Q: What does DFT-PBE give for the ordered GeS0.75Se1.25(100) surface (space group C2, no. 5) (15.3 Å film)?
A: The calculated band gap is 1.40 eV.

Q: What does DFT-r2SCAN give for the ordered BeCd0.5Zn0.5Te1.5Se0.5(010) surface (space group Cm, no. 8) (10.3 Å film)?
A: The calculated band gap is 2.35 eV.

Q: What does HSE06@PBE give for the ordered InP0.5As0.5(11-20) surface (space group P3m1, no. 156) (6.3 Å film)?
A: The calculated band gap is 1.68 eV.

Task: estimate the DFT-PBEsol result for the Co2GeS2Se(001) surface (space group P21, no. 4) (11.1 Å film).
Answer: calculated band gap 0.18 eV

Q: What does PBE+D3 give for orthorhombic zinc monoarsenide?
A: The calculated band gap is 0.33 eV.
In the lab, ZnAs (Pbca) shows a band gap of 0.9 eV (diffuse reflectance).

Q: What does DFT-PBE give for ordered PdSi0.25Ge0.75 (space group R3, no. 146)?
A: The calculated band gap is 0.00 eV.

Task: estimate the HSE06@PBE result for a sheet of InGaSSe (space group P3m1) (1 layer).
Answer: calculated band gap 2.13 eV

Task: estimate the DFT-r2SCAN result for the face-centered cubic gold(111) surface (14.4 Å film).
Answer: calculated band gap 0.00 eV
Experimentally, bulk Au (Fm-3m) has a band gap of 0 eV (a metal, no gap).

Task: estimate the DFT-PBE result for the (001) surface of BaSi (space group Cmcm) (8.3 Å film).
Answer: calculated band gap 0.00 eV

Q: What does DFT-PBEsol give for the (100) surface of Fe2Ni3 (space group C2/m) (10.7 Å film)?
A: The calculated band gap is 0.00 eV.

Q: What does DFT (LDA) give for a (001) film of Cu5Au (about 13 Å thick ({111} on the underlying cubic axes), with Zn for the outermost Cu)?
A: The calculated band gap is 0.00 eV.

Task: estimate the HSE06@PBE result for Sn3ZnO4 (space group Pmm2).
Answer: calculated band gap 0.84 eV

Task: estimate the DFT-HSE06 result for the ordered In0.5Al0.5P(100) surface (space group Pmn21, no. 31) (6.0 Å film).
Answer: calculated band gap 1.88 eV
In experiments on In0.5Al0.5P (zincblende random alloy, F-43m), the smallest direct gap is 2.6 eV (film, low-temperature optical absorption).

Task: estimate the HSE03 result for ZnCd3P8 (space group C222).
Answer: calculated band gap 1.37 eV

Task: estimate the GLLB-SC result for the ordered Ge0.5Si0.5O2(010) surface (space group Cmmm, no. 65) (15.3 Å film).
Answer: calculated band gap 4.61 eV

Q: What does DFT-HSE06 give for the Sn2AuIrZr2(11-20) surface (space group R3m, no. 160) (9.0 Å film)?
A: The calculated band gap is 0.16 eV.

Q: What does DFT-PBE give for CaCd3F8 (space group Pm-3m)?
A: The calculated band gap is 3.48 eV.

Q: What does rev-vdW-DF2 give for a sheet of WSeTe (space group P-3m1, no. 164) (4 layers)?
A: The calculated band gap is 0.36 eV.

Q: What does r²SCAN0 give for SnTiSrBaO6 (space group Pmm2, no. 25)?
A: The calculated band gap is 5.84 eV.

Task: estimate the HSE06@PBE result for a sheet of BiSbS3 (space group P21/m, no. 11) (3 layers).
Answer: calculated band gap 1.07 eV

Q: What does DFT-PBE give for the ordered NbAs0.5P0.5(010) surface (space group Imm2, no. 44) (3.4 Å film) (remark: doubtful: the gap is so narrow that the bands may be crossed or inverted)?
A: The calculated band gap is 0.07 eV.

Task: estimate the HSE06@PBE result for dibasic lead sulfate (Pb3SO6) (space group P21/m, no. 11).
Answer: calculated band gap 3.79 eV

Task: estimate the DFT-PBE result for the Nb2CO(11-20) surface (space group P-6m2, no. 187) (4.5 Å film).
Answer: calculated band gap 0.00 eV

Q: What does DFT-r2SCAN give for W3NbSe8 (space group Pmm2, no. 25)?
A: The calculated band gap is 0.00 eV.

Task: estimate the DFT-r2SCAN result for AlInO3 (space group C2/m).
Answer: calculated band gap 2.97 eV

Q: What does DFT-PBEsol give for the (311) facet of Mo (molybdenum) (space group Im-3m, no. 229) (6.6 Å film)?
A: The calculated band gap is 0.00 eV.
Measurements on bulk Mo (Im-3m) find a band gap of 0 eV (a metal, no gap).

Q: What does DFT (LDA) give for Sn3SeTe2 (space group P-3m1, no. 164)?
A: The calculated band gap is 0.00 eV.

Q: What does DFT-PBEsol give for the (100) surface of Ru3Ga (space group I4/mmm) (7.4 Å film)?
A: The calculated band gap is 0.00 eV.

Q: What does DFT-PBE give for the (11-20) surface of Ga4AlSb5 (space group R3m) (6.6 Å film) (remark: doubtful: the gap is so narrow that the bands may be crossed or inverted)?
A: The calculated band gap is 0.12 eV.
When Al0.2Ga0.8Sb (alloy, F-43m) is measured, the band gap is 0.94 eV (300 K, cast ingot, p-type 8.6e17 to 2.8e18 cm-3, optical).

Q: What does DFT-PBE give for the Zr2HfS6(11-20) surface (space group P-3m1, no. 164) (9.4 Å film)?
A: The calculated band gap is 0.29 eV.

Task: estimate the revPBE result for the (110) surface of Ta4SeS (space group P4mm) (9.4 Å film).
Answer: calculated band gap 0.00 eV

Task: estimate the DFT-PBEsol result for a sheet of Ga3In3Se4S2.
Answer: calculated band gap 1.82 eV